formula  space group  case  theory  remark  result  observed
CdSnBi2  Fm-3m  at 3 GPa  r2SCAN  -  lattice constant a 7.582 Å; density 9.890 g/cm³; mean distance to the nearest neighbour 3.283 Å; shortest distance from Bi to its first shell of neighbours 3.283 Å; longest distance from Bi to its first shell of neighbours 3.283 Å; change in volume -5.060 %  -
TiWMn  I4mm  -1% biaxial strain in the (110) plane  r2SCAN  -  lattice constant a 2.997 Å; lattice constant c 9.315 Å; density 11.38 g/cm³; mean distance to the nearest neighbour 2.549 Å; shortest distance from Ti to its first shell of neighbours 2.580 Å; longest distance from Ti to its first shell of neighbours 3.158 Å  -
Ni3PtFe2Re4  P4mm, tetragonal  -  PBEsol  -  lattice constant a 3.068 Å; lattice constant c 13.41 Å; density 16.16 g/cm³; mean distance to the nearest neighbour 2.536 Å  -
CoFe3Nb2  P63/mmc, hexagonal  at 8 GPa  PBEsol  -  lattice constant a 4.639 Å; lattice constant c 7.712 Å; density 9.525 g/cm³; mean distance to the nearest neighbour 2.440 Å; shortest distance from Co to its first shell of neighbours 2.361 Å; longest distance from Co to its first shell of neighbours 2.361 Å  -
AlCuTi4  P4/mmm, tetragonal  -  r2SCAN  -  lattice constant a 2.920 Å; lattice constant c 11.23 Å; density 4.893 g/cm³; mean distance to the nearest neighbour 2.763 Å  -
CsCl-type CoSi  -  treated as non-magnetic  PBEsol  -  lattice constant a 2.758 Å; density 6.890 g/cm³; mean distance to the nearest neighbour 2.388 Å  CoSi (B20, P213): density = 6.5 g/cm³
MoZrS2Te2  P-6m2, hexagonal  -  r2SCAN+rVV10  -  lattice constant a 3.557 Å; lattice constant c 13.16 Å; density 5.831 g/cm³; mean distance to the nearest neighbour 2.655 Å  -
GaMo4Te4Se4  F-43m, cubic  -  PBEsol  -  lattice constant a 10.59 Å; density 7.159 g/cm³; mean distance to the nearest neighbour 2.501 Å; shortest distance from Te to its first shell of neighbours 2.539 Å; longest distance from Te to its first shell of neighbours 2.539 Å  a = 10.62 Å (diffraction)
β-Co  -  -  PBEsol  -  lattice constant a 3.470 Å; density 9.368 g/cm³; mean distance to the nearest neighbour 2.454 Å; shortest distance from Co to its first shell of neighbours 2.454 Å; longest distance from Co to its first shell of neighbours 2.454 Å  a = 3.544 Å (β, face-centered cubic, powder, 291 K, annealed at 793-823 K and quenched, X-ray diffraction), density = 8.8 g/cm³ (fcc, 298 K)
MgLi2SiS4  I-4, tetragonal  (001)-plane biaxial strain: -1%  HSE06  -  lattice constant a 5.529 Å; lattice constant c 10.50 Å; density 2.013 g/cm³; mean distance to the nearest neighbour 2.245 Å; shortest distance from Si to its first shell of neighbours 2.127 Å; longest distance from Si to its first shell of neighbours 2.127 Å  -
Ga6Ta5  Cmmm, orthorhombic  at 20 GPa  r2SCAN  -  lattice constant a 4.267 Å; lattice constant b 27.14 Å; lattice constant c 2.787 Å; density 13.62 g/cm³; mean distance to the nearest neighbour 2.544 Å; shortest distance from Ga to its first shell of neighbours 2.337 Å  -
MgLa3N  Pmmm  -1% biaxial strain in the (010) plane  r2SCAN  -  lattice constant a 3.669 Å; lattice constant b 5.203 Å; lattice constant c 7.269 Å; density 5.445 g/cm³; mean distance to the nearest neighbour 2.773 Å; shortest distance from N to its first shell of neighbours 2.543 Å  -
tetragonal SnSrO3  -  uniaxial strain ∥ [110]: -3.6%  HSE06  -  lattice constant a 5.595 Å; lattice constant c 8.300 Å; density 6.509 g/cm³; mean distance to the nearest neighbour 2.139 Å; shortest distance from O to its first shell of neighbours 1.992 Å; longest distance from O to its first shell of neighbours 2.075 Å  unstrained SnSrO3 (orthorhombic, Pnma): density = 6.56 g/cm³ (powder, X-ray density)
V7Co  Im-3m  -  r2SCAN  -  lattice constant a 5.876 Å; density 6.802 g/cm³; mean distance to the nearest neighbour 2.544 Å  -
Pd8Zr  I4/mmm, tetragonal  at 8 GPa  r2SCAN  -  lattice constant a 8.277 Å; lattice constant c 3.908 Å; density 11.69 g/cm³; mean distance to the nearest neighbour 2.756 Å; shortest distance from Pd to its first shell of neighbours 2.755 Å; longest distance from Pd to its first shell of neighbours 2.767 Å  -
AlMg5Ag4  P4/mmm, tetragonal  -  PBEsol  doubtful: the k-mesh, or the interpolation on it, may be too coarse  lattice constant a 3.124 Å; lattice constant c 18.47 Å  -
CaSiF6  R-3, rhombohedral  uniaxial strain ∥ [0001]: +1%  HSE06  doubtful: the pseudopotential, basis or grid may have caused an error  lattice constant a 5.477 Å; density 2.527 g/cm³  unstrained CaSiF6 (R-3): a = 5.35, c = 13.583 Å (laboratory powder X-ray diffraction); unstrained CaSiF6 (tetragonal): density = 2.662 g/cm³
RhZnTe  F-43m, cubic  -  r2SCAN  -  lattice constant a 6.129 Å; density 8.535 g/cm³; mean distance to the nearest neighbour 2.654 Å; shortest distance from Rh to its first shell of neighbours 2.654 Å; longest distance from Rh to its first shell of neighbours 2.654 Å  -
Li3N  Pm-3m, cubic  -  HSE06  -  lattice constant a 3.849 Å; density 1.014 g/cm³; mean distance to the nearest neighbour 1.925 Å; shortest distance from Li to another atom 1.925 Å  Li3N (P6/mmm): density = 1.27 g/cm³
Co5Cu  P2/m  -  PBEsol  -  lattice constant a 4.278 Å; lattice constant b 2.453 Å; lattice constant c 6.021 Å; density 9.417 g/cm³; mean distance to the nearest neighbour 2.426 Å; β of the conventional cell 90.36 °  -
Sc3CP  Cmcm, orthorhombic  -  r2SCAN  -  lattice constant a 3.522 Å; lattice constant b 11.07 Å; lattice constant c 8.531 Å; density 3.551 g/cm³; mean distance to the nearest neighbour 2.363 Å  -
CoMnSi  P-62m, hexagonal  -  PBEsol  -  lattice constant a 5.849 Å; lattice constant c 3.481 Å; density 6.855 g/cm³; mean distance to the nearest neighbour 2.316 Å  -
CaCoOS  Cmc21  -  r2SCAN  -  lattice constant a 3.745 Å; lattice constant b 6.499 Å; lattice constant c 10.96 Å; density 3.663 g/cm³; mean distance to the nearest neighbour 2.074 Å  -
wurtzite GaAs  P63mc, hexagonal  -  HSE06  -  lattice constant a 4.002 Å; lattice constant c 6.593 Å; density 5.254 g/cm³; mean distance to the nearest neighbour 2.455 Å; shortest distance from As to its first shell of neighbours 2.455 Å; longest distance from As to its first shell of neighbours 2.467 Å  a = 3.989, c = 6.564 Å (powder); GaAs (cubic, F-43m): density = 5.35 g/cm³